Computed values

InSb3S6 in #36 | r²SCAN+rVV10 with independent particles and HSE06's gap, at long wavelengths | independent-particle birefringence Δn in the long-wavelength limit: 0.220 | static refractive index in the independent-particle approximation: 3.01
Zn2Ge3O8 in #186 | r²SCAN+U | average volume per atom: 10 Å3/atom [lab value: Zn2Ge3O8 (P4332): volume 10.65 Å³/atom (diffraction)]
ilmenite-type ZnGeO3 in R-3 | optB86b-vdW | ρ: 6.14 g/cm³ | decomposition energy ΔEd (compound minus competing phases): 14 meV atom⁻¹
(121)-oriented ErMnAl surface in #74 | r2SCAN | surface energy per unit area: 1.4 J m-2
hexagonal GeO2 | HSE06 | high-frequency relative permittivity: 2.75 | min ω_opt(Γ): 118 1/cm | highest optical phonon frequency for q → 0 including the nonanalytic term: 986 1/cm [lab value: GeO2 (P42/mnm): electronic permittivity 4.4 (along c)]
Zr2Pd in #63 | r2SCAN | ρ: 8.01 g/cm³ | decomposition energy ΔEd (compound minus competing phases): 106 meV atom⁻¹ | cohesive energy of the solid: 5.54 eV atom⁻¹ | density of states at the Fermi energy: 1.00 per eV per atom [lab value: Zr2Pd (amorphous): density 7.84 g/cm³ (melt-spun metallic glass, nominal composition)]
Ti5AlSb2 in I4/mcm, (100) surface | r2SCAN | surface energy per unit area: 1.6 J m-2
MgTi2Te4 in C2/m | Meep, on r²SCAN | polarization extinction ratio (PER) of the wire grid at 248 nm: 28.0 dB | wire-grid polarizer transmittance at 248 nm: 44 %
Sc2TiGeN2 in #194 | r2SCAN | modulus of rigidity: 113 GPa | Young's modulus: 275 GPa
Ag2Ga2TeS3 in #5 | DD-RSH-CAM with spin-orbit coupling | calculated VBM–CBM gap: 2.3 eV
VTe in #129 | r²SCAN+rVV10 | maximum on-site magnetic moment: 1.74 μB | μ_0M_s: 0.00 T | energy change from FM to the most stable non-FM ordering: -114 meV per magnetic atom
monoclinic ZrO2 in #14 | HSE06 | average volume per atom: 12 Å3/atom [lab value: volume 11.88 Å³/atom (diffraction)]
Pd2AsSe in #14 | G0W0 from r²SCAN | inelastic lifetime τ of 2 eV electrons in the G0W0 approximation: 4.7 fs | G0W0 electron inelastic mean free path at 2 eV: 1.5 nm | G0W0 electron inelastic mean free path at 5 eV: 1.6 nm | G0W0 quasiparticle lifetime of holes 2 eV below the Fermi level: 6.5 fs | hot-hole inelastic mean free path λh at 2 eV from one-shot GW: 1.3 nm
NaAu3O4 in #223 | r2SCAN | average volume per atom: 13 Å3/atom
LiClO4 in #63 | HSE06 | calculated Eg^dir: 8.45 eV
(150)-oriented ZrTi2C surface in #65 | r2SCAN | surface energy per unit area: 2.0 J m-2
cubic PbTiO3 in Pm-3m | HSE06 | calculated VBM–CBM gap: 2.7 eV
CuAs2O6 in C2/m | r²SCAN+U | ρ: 5.76 g/cm³ | decomposition energy ΔEd (compound minus competing phases): -16 meV atom⁻¹
ordered CdSe0.5S0.5 in #115 | HSE06 | ΔHf: -0.8 eV atom⁻¹
V6SiC3 in #11 | r2SCAN | modulus of rigidity: 123 GPa | Young's modulus: 316 GPa
MgGaF5 in C2221 | r²SCAN0 | high-frequency relative permittivity: 2.03 | min ω_opt(Γ): 118 1/cm | highest optical phonon frequency for q → 0 including the nonanalytic term: 684 1/cm
pseudowollastonite-type SrGeO3 in #15 | a photodiode's simulation (drift-diffusion, with HSE06's gap and AMSET on r²SCAN's bands) (remark: for evenly absorbed light, since the calculation absorbs none) | photodiode 3 dB bandwidth: 0.40 GHz | saturation photocurrent per unit area: 121.7 A/cm²
ε-VO(PO4) in #9 | r2SCAN | compression modulus: 58 GPa
Mn3Cu5 in Cmmm, (221) surface | r2SCAN | E_vac − EF: 4.5 eV